| Formula | Symmetry | Case | Functional | Remark | Result | measured |
|---|---|---|---|---|---|---|
| cubic NaTaO3 | Pm-3m | - | r2SCAN meta-GGA | - | V/N 12.3 Å3/atom | volume 12.15 Å³/atom (diffraction) |
| NbScSr<sub>2</sub>O<sub>6</sub> | Amm2 | - | MACE-MPA-0 (machine-learned potential) | - | lowest q = 0 optical phonon frequency ν<sub>opt</sub> (minus sign if imaginary) 53.15 cm⁻¹ | - |
| P | Cmce | - | PBE+D3(BJ) | without LO-TO splitting | ω<sub>max</sub>(Γ) 462 cm⁻¹ | highest zone-centre phonon 467 cm⁻¹ (orthorhombic A17 black phosphorus, Raman) |
| ZrW<sub>3</sub>Se<sub>8</sub> | Pmm2 | - | PBE+D3(BJ) | - | near-Fermi-level density of states (DOS, window half-width ≈ 0.4 eV) 0.317 states/eV per atom | - |
| Al3PAsSb | P3m1 | -1% uniaxial strain along [11-20] | GGA-PBE | without LO-TO splitting | ω<sub>max</sub>(Γ) 417 cm⁻¹ | - |
| CsCl | P6<sub>3</sub>/mmc | - | SevenNet-l3i5 (machine-learned potential) | - | V/N 55.4 Å3/atom | CsCl (Pm-3m): volume 35.04 Å³/atom (diffraction) |
| CrMo<sub>5</sub>Zr<sub>2</sub>N<sub>8</sub> | P2/m | - | MACE-MPA-0 (machine-learned potential) | - | V/N 10.5 Å3/atom | - |
| AlB<sub>2</sub>N<sub>2</sub>P | P3m1 | - | GGA-PBEsol | - | hole effective mass (harmonic mean over directions) 0.372 mₑ | - |
| LuTe<sub>3</sub> | - | 2D slab | LDA+SOC | - | work function φ 4.96 eV | - |
| Nb<sub>3</sub>TiCN<sub>3</sub> | P4/mmm | ε<sub>biax</sub> = -1% in the (001) plane | r2SCAN meta-GGA | - | unit-cell parameter a 4.348 Å; cell parameter along the c axis 4.419 Å; theoretical density 7.566 g/cm³; mean nearest-neighbour (NN) spacing 2.174 Å; distance from niobium to the closest atom in its first coordination shell 2.174 Å; longest Nb–X distance (X = first-shell neighbor) 2.209 Å | - |
| CuZnS2 | C2/m | - | GGA-PBEsol | - | E<sub>f</sub> -0.32 eV atom⁻¹ | - |
| TaAlO<sub>4</sub> | P1 | Cm atomic arrangement with 62% mixed pairs | HSE06 hybrid DFT | doubtful: it includes the strain energy of another functional's geometry | E − E(Cmc21 ordering) -83.63 meV/atom | - |
| NiPdB | Pmn2<sub>1</sub> | - | LDA (VWN) | - | near-Fermi-level density of states (DOS, window half-width ≈ 0.2 eV) 0.341 states/eV per atom | - |
| Ag<sub>5</sub>Sb | R32 | - | GGA-PBEsol | - | E<sub>f</sub> 0.02 eV atom⁻¹ | - |
| Ca<sub>2</sub>Sb | I4/mmm | - | GGA-PBE | doubtful | G<sub>VRH</sub> 25.56 GPa; VRH Young's modulus 61.58 GPa; elastic tensor component C<sub>11</sub> 61.10 GPa; elastic tensor component C<sub>12</sub> 16.24 GPa; elastic tensor component C<sub>13</sub> 18.43 GPa; elastic tensor component C<sub>33</sub> 89.52 GPa | - |
| HfSrSb<sub>2</sub>Te<sub>2</sub> | P4mm | -2.25% equibiaxial strain in (100), other strain components zero | r2SCAN0 | - | calculated electronic band gap 0.00 eV | - |